Computed values

[DFT (r2SCAN)] Cu3Ti-type Cu3Sn, -0.8% equibiaxial strain in (001): volume = 14 Å³ per atom; vs experimental value: unstrained Cu3Sn (Pmmn): volume 14.05 Å³/atom (diffraction)